Computed values

Task: estimate the PBEsol result for Na2ScAsSe2S2 [P2/m].
Answer: volume per atom 21.2 Å^3/atom

Q: What does HSE06 give for LiCd3Ta2Pd18 [I4mm]?
A: The volume per atom is 15.6 Å^3/atom.

Q: What does r2SCAN+D3(BJ) give for C18H16N2O4 [P-1] (at 1.5 GPa)?
A: The volume per atom is 8.5 Å^3/atom.
When C18H16N2O4 (P-1) at ambient pressure is measured, the volume is 9.92 Å³/atom (293 K, diffraction).

Q: What does SevenNet-l3i5 (machine-learned potential) give for Zr6TiV3Ag2 [Cmmm]?
A: The volume per atom is 19.2 Å^3/atom.

Task: estimate the r2SCAN result for ordered Mg0.4Cd0.4Zn0.2Te [Imm2].
Answer: volume per atom 33.2 Å^3/atom

Q: What does PBEsol give for TiAgGa [P63/mmc] ((0001)-plane biaxial strain: +1.5%)?
A: The volume per atom is 16.2 Å^3/atom.

Q: What does rev-vdW-DF2 give for H2MgF4 [C2/m]?
A: The volume per atom is 9.2 Å^3/atom.

Task: estimate the r2SCAN+SOC result for In2BiS [P4/mmm].
Answer: volume per atom 26.9 Å^3/atom

Task: estimate the SevenNet-l3i5 (machine-learned potential) result for Co5AuAgIn5 [Cm].
Answer: volume per atom 18.6 Å^3/atom

Task: estimate the PET-MAD-S 1.6 (machine-learned potential) result for MgTaAu6 [P4/mmm] ((100)-plane biaxial strain: -2.4%).
Answer: volume per atom 17.5 Å^3/atom

Q: What does PBEsol give for rock-salt GaN [Fm-3m] ((110)-plane biaxial strain: -0.75%)?
A: The volume per atom is 9.3 Å^3/atom.
Measurements on unstrained GaN (P63mc) find a volume of 11.52 Å³/atom (diffraction).

Q: What does HSE06 give for Ta4Ru2NiAl9 [P4mm] (-3% biaxial strain in the (001) plane)?
A: The volume per atom is 14.9 Å^3/atom.

Q: What does r2SCAN+D3(BJ) give for C2H6Hg2O6S2 [C2/c] (at 3 GPa)?
A: The volume per atom is 11.1 Å^3/atom.

Q: What does HSE06 give for PdCuSn4 [P4/mmm] (-0.75% strain applied along the [001] axis)?
A: The volume per atom is 22.5 Å^3/atom.

Q: What does r2SCAN give for alpha-B (+0.8% strain applied along the [11-20] axis)?
A: The volume per atom is 7.3 Å^3/atom.
As measured, unstrained B (R-3m) has a volume of 7.32 Å³/atom (diffraction).

Task: estimate the r2SCAN result for In9SnBi2 [P4/mmm] ((001)-plane biaxial strain: +0.5%).
Answer: volume per atom 28.0 Å^3/atom

Task: estimate the HSE06 result for Ru3IrNiAl5 [P4mm].
Answer: volume per atom 12.9 Å^3/atom

Task: estimate the r2SCAN result for K2RuH6 [P-3m1].
Answer: volume per atom 12.0 Å^3/atom

Task: estimate the PET-OMAD-S (machine-learned potential) result for MgScPt4Ga2 [Amm2].
Answer: volume per atom 15.9 Å^3/atom

Q: What does optB88-vdW give for Nb2GeSTe [P3m1]?
A: The volume per atom is 22.1 Å^3/atom.

Task: estimate the EAM (force field) result for TaWAl10 [P312].
Answer: volume per atom 16.9 Å^3/atom

Task: estimate the HISS result for BaAg2AlSe4 [I-42m].
Answer: volume per atom 26.0 Å^3/atom

Task: estimate the r2SCAN result for GeSnC [P2/c].
Answer: volume per atom 19.6 Å^3/atom

Task: estimate the PBEsol result for ordered AlAs0.4Sb0.6 [R-3m].
Answer: volume per atom 21.0 Å^3/atom

Task: estimate the r2SCAN+rVV10 result for Mn2V3AlS8 [R-3m].
Answer: volume per atom 18.4 Å^3/atom

Task: estimate the PBEsol result for ordered Ge0.25Sn0.75Te0.25Se0.75 [Imma] (ordered, space group Imma, 50% unlike pairs).
Answer: volume per atom 26.3 Å^3/atom

Task: estimate the r2SCAN result for Ag3Pd2Sn [C2].
Answer: volume per atom 17.1 Å^3/atom

Task: estimate the r2SCAN result for Cs3Ag2I [P4/mmm].
Answer: volume per atom 46.0 Å^3/atom

Task: estimate the PET-OMAD-S (machine-learned potential) result for WCoRu3 [Cm].
Answer: volume per atom 13.2 Å^3/atom

Task: estimate the r2SCAN+D3(BJ) result for GeH4 [I-43m] (remark: doubtful: two programs disagree under rev-vdW-DF2).
Answer: volume per atom 13.9 Å^3/atom

Q: What does PBE0 give for Mg5BeNiO8 [Immm]?
A: The volume per atom is 9.1 Å^3/atom.

Q: What does r2SCAN give for L12 FePd3 [Pm-3m] (at 2.5 GPa)?
A: The volume per atom is 14.2 Å^3/atom.